DFT results

When SnSi5 (space group #119) is calculated with SCAN, the energy of formation is 0.12 eV/atom.

We ran r2SCAN meta-GGA on LaZn5 (space group #191) and found that its energy of formation is -0.34 eV/atom. Experiment gives it a formation enthalpy of -188.4 kJ/mol, or -0.3254 eV/atom (powder, 298 K, solution calorimetry in liquid tin).

We ran PET-OMAD-S (machine-learned potential) on VWSi4 (space group #123) and found that its energy of formation is -0.49 eV/atom.

We ran DFT (PBEsol) on HgZnP (space group F-43m) and found that its energy of formation is 0.27 eV/atom.

We ran revPBE on HfWTiC3 (space group P3m1) (remark: doubtful: it includes the strain energy of another functional's geometry) and found that its energy of formation is -0.61 eV/atom.

We ran PET-OMAD-S (machine-learned potential) on LaY3S4 (space group Pm-3m) and found that its energy of formation is -2.10 eV/atom.

We ran r2SCAN meta-GGA on ordered ZrTa0.5Nb0.5N2 (space group #187) and found that its energy of formation is -1.56 eV/atom.

We ran PET-OMAD-S (machine-learned potential) on Na4Mg3ZnAs4 (space group I-42m) and found that its energy of formation is -0.57 eV/atom.

When ordered Ge0.5Si0.5O2 (space group #82) is calculated with DFT (PBEsol), the energy of formation is -2.28 eV/atom.

We ran DFT (PBE) on LuAuGe (space group #186) and found that its energy of formation is -0.75 eV/atom.

We ran DFT (PBE) on MoRhAl2 (space group #123) and found that its energy of formation is -0.49 eV/atom.

We ran MACE-MPA-0+D3(BJ) (machine-learned potential) on KO3Cl phase II (space group R3m) and found that its energy of formation is -1.02 eV/atom. Experimentally, KO3Cl (P21/m) has a formation enthalpy of -397.7 kJ/mol (298.15 K, National Bureau of Standards evaluation of thermochemical measurements).